Simulation summary

| Crystal | Space group | System | Theory | Remark | Result | measured |
|---|---|---|---|---|---|---|
| ilmenite-type MgGeO3 | - | - | r2SCAN | - | lowest optical phonon at the zone centre (negative if imaginary) 204.4 cm⁻¹ | - |
| Au2Ag2Sr | I4/mmm, tetragonal | - | PBEsol | without LO-TO splitting | highest zone-center phonon frequency 148 cm⁻¹ | - |
| Y2O2ClBr | P4mm, tetragonal | - | HSE06 | doubtful: it relaxed to a cell whose proportions differ from the given one's by over 8% | calculated band gap 6.15 eV | - |
| Y2Pt2In | Immm | - | PBEsol | - | lowest optical phonon at the zone centre (negative if imaginary) 69.71 cm⁻¹; electron-phonon coupling constant λ 0.467; electrons' mean free path at 300 K 5.812 nm | - |
| Si4GeSn3 | Cm, monoclinic | -1% uniaxial deformation along [100] | r2SCAN | without LO-TO splitting | highest zone-center phonon frequency 423 cm⁻¹ | - |
| Zn2CdHgS3Se | Pm | -2.4% biaxial strain in the (001) plane | PBEsol | without LO-TO splitting | highest zone-center phonon frequency 327 cm⁻¹ | - |
| Y2PtP | Amm2 | - | HSE06 | - | density of states within about 0.2 eV of the Fermi level 0.339 states/eV per atom; mean Fermi velocity 5.215 10⁵ m/s; shear modulus (Hill average) 55.64 GPa; Young's modulus (Hill average) 142.0 GPa; Poisson's ratio (Hill average) 0.276; longitudinal speed of sound in a polycrystal 4.803 km/s | - |
| MnFrBr2Cl | Cmcm, orthorhombic | - | MGGAC | not the ground state | largest spin moment on one atom 4.575 μB | - |
| W4Zr3HfN4 | I4mm, tetragonal | - | HSE06 | - | formation energy -1.16 eV per atom | - |
| Ga3InSbAs3 | Pm, monoclinic | - | r2SCAN | - | formation energy -0.36 eV per atom | - |
| Zn3CdMg2O6 | P3m1, trigonal | +1.6% biaxial strain in (10-10), no Poisson relaxation | PBEsol | - | lowest optical phonon at the zone centre (negative if imaginary) 54.68 cm⁻¹ | - |
| Al3NiMn2 | P4/mmm, tetragonal | - | HSE06 | doubtful | volume 14.3 Å³ per atom | - |
| Ga4TeS3 | P3m1, trigonal | (0001) in-plane biaxial strain of -0.75% | r2SCAN+D3(BJ) | - | calculated band gap 0.59 eV | - |
| Cd2BeSe3 | P3m1, trigonal | - | PET-OMat-S (machine-learned potential) | - | volume 25.5 Å³ per atom | - |
| Li3SbSeS3 | Cm | - | HSE06 | - | mean distance from S to its 4 nearest neighbours 2.423 Å; mean distance from Se to its 4 nearest neighbours 2.542 Å | - |
| MgHgCd2S4 | Pmm2, orthorhombic | - | PBEsol | doubtful | mean electronic relative permittivity 6.429; long-wavelength refractive index (mean over directions) 2.536 | - |
| Ta2SrBa3O9 | P-3m1, trigonal | - | AM05 | - | calculated smallest direct gap 3.553 eV | - |
| SnGeSi4 | P3m1, trigonal | under 2 GPa | LAK | - | volume 22.9 Å³ per atom | - |
| LaAsO4 | I41/a | - | PBEsol | - | volume 13.1 Å³ per atom | - |
| Sr2SiO4 | Fddd | - | HSE06 | - | calculated band gap 5.67 eV | - |
| AlNiMoTa | F-43m, cubic | - | PBEsol | - | elastic constant C44 75.01 GPa; Poisson's ratio (Hill average) 0.337; longitudinal speed of sound in a polycrystal 5.332 km/s; transverse speed of sound in a polycrystal 2.642 km/s; elastic Debye temperature 362.5 K | - |
| InP2O4Br | P4/mmm, tetragonal | - | MACE-MPA-0 (machine-learned potential) | - | volume 13.2 Å³ per atom | - |
| ZrReS4 | Cm | - | rVV10 | - | lowest optical phonon at the zone centre (negative if imaginary) 117.8 cm⁻¹ | - |
| NiSn | P63/mmc | - | rSCAN | - | volume 16.9 Å³ per atom | volume 18.18 Å³/atom (diffraction) |